DFT results

monoclinic Ge2 Si2 Ta1 W1 in C2, #5
functional: DFT (PBEsol)
volume per atom: 14.7 Å³ per atom

tetragonal O9 Sn1 Sr3 Zr2 in P4/mmm, #123
functional: DFT (PBE)
volume per atom: 14.3 Å³ per atom

rhombohedral ordered ZnS$_{0.6}$Se$_{0.4}$ in R3m, #160, 3 GPa
functional: r2SCAN+D3(BJ)-ATM
volume per atom: 19.8 Å³ per atom

rhombohedral ordered Sc$_{0.5}$In$_{0.5}$N in R$\bar{3}$m, #166
functional: DFT (PBE)
volume per atom: 12.3 Å³ per atom

monoclinic Nb1 O4 Sb1 in P2$_{1}$/c, #14, input structure in space group P21/c
functional: DFT (PBEsol)
volume per atom: 13.6 Å³ per atom
measured: Nb1 O4 Sb1 (Pna21): volume 13.47 Å³/atom (diffraction)

HfTaC2 in C2/m, P4/mmm order
functional: DFT (r2SCAN)
volume per atom: 11.7 Å³ per atom

trigonal F6 Sc1 V1 in P$\bar{3}$1m, #162
functional: vdW-DF-cx
volume per atom: 14.6 Å³ per atom

calcite-type MnCO3
functional: DFT (PBE)
volume per atom: 10.5 Å³ per atom
measured: volume 10.29 Å³/atom (295 K, diffraction)